DFT (PBEsol) run on Al5Sb3O3 in Pmm2 (remark: without LO-TO splitting) finished: highest zone-center phonon = 1043 cm-1
rVV10 run on As2SnSe5 in P1 finished: formation energy = -0.10 eV/atom
DFT (r2SCAN) run on CsMg4PAs2 in P4/mmm finished: static dielectric constant = 12.2
DFT (r2SCAN) run on CdHg3O4 in Pm, +2% (010) biaxial strain, out-of-plane dimension fixed finished: calculated smallest direct gap = 1.306 eV
DFT (LDA) run on alpha-CO in P213, at 1.5 GPa finished: lowest optical phonon at the zone centre (negative if imaginary) = 51.04 cm⁻¹
SevenNet-l3i5 (machine-learned potential) run on InNi2Ga in P4/mmm finished: elastic constant C44 = 29.06 GPa, Poisson's ratio (Hill average) = 0.422, longitudinal speed of sound in a polycrystal = 4.165 km/s, transverse speed of sound in a polycrystal = 1.531 km/s, elastic Debye temperature = 214.7 K
DFT (r2SCAN) run on rhombohedral Ba2BiTaO6, P = 15 GPa (remark: without LO-TO splitting) finished: highest zone-center phonon = 854 cm-1
hybrid DFT (HSE06) run on MgCdZn2S4 in P-42m, +2% (001) biaxial strain, out-of-plane dimension fixed finished: calculated smallest direct gap = 2.967 eV, energy relative to the unstrained cell = 7.427 meV/atom, mean in-plane stress, positive in tension = 2.601 GPa
DFT (PBEsol) run on CdZn3SiO6 in R3m (remark: without LO-TO splitting) finished: highest zone-center phonon = 647 cm-1
r2SCAN+D3(BJ) run on ZrTa3Si4Te4 in I4mm, +1.2% equibiaxial strain in (001) finished: lattice constant a = 5.080 Å, lattice constant c = 20.02 Å, density = 8.081 g/cm³, mean distance to the nearest neighbour = 2.695 Å, shortest distance from Zr to its first shell of neighbours = 2.752 Å, longest distance from Zr to its first shell of neighbours = 2.881 Å
DFT (PBEsol) run on HfTi2SiC4 in P3m1 finished: hole mass (harmonic mean over directions) = 1.040 m_e, shear modulus (Hill average) = 56.31 GPa, Young's modulus (Hill average) = 152.3 GPa, elastic constant C11 = 273.0 GPa, elastic constant C12 = 134.1 GPa
LDA (VWN) run on Ti3Mo2 in R-3m finished: density of states within about 0.2 eV of the Fermi level = 1.300 states/eV per atom
PET-OMAD-S+D3(BJ) (machine-learned potential) run on NaCa2PO in P4/mmm finished: shear modulus (Hill average) = 54.37 GPa, Young's modulus (Hill average) = 129.7 GPa, elastic constant C11 = 161.7 GPa, elastic constant C12 = 37.70 GPa, elastic constant C13 = 20.65 GPa, elastic constant C33 = 153.2 GPa
PET-OMAD-S (machine-learned potential) run on Ba2AuSi in R3m finished: formation energy = -0.55 eV/atom
DFT (LDA) run on Fe7Pt in Im-3m finished: density of states within about 0.2 eV of the Fermi level = 1.092 states/eV per atom, spin polarisation near the Fermi level = 6.56 %, largest spin moment on one atom = 2.347 μB
DFT (r2SCAN) run on Ga2O3 in Ia-3, at 4.5 GPa finished: lattice constant a = 9.202 Å, density = 6.391 g/cm³, mean distance to the nearest neighbour = 1.925 Å, shortest distance from O to its first shell of neighbours = 1.920 Å, longest distance from O to its first shell of neighbours = 2.025 Å, change in volume = -1.992 % [expt.: Ga2O3 (Ia-3): a = 9.255 Å (film, X-ray diffraction); Ga2O3 (alpha, R-3c) at ambient pressure: density = 6.44 g/cm³]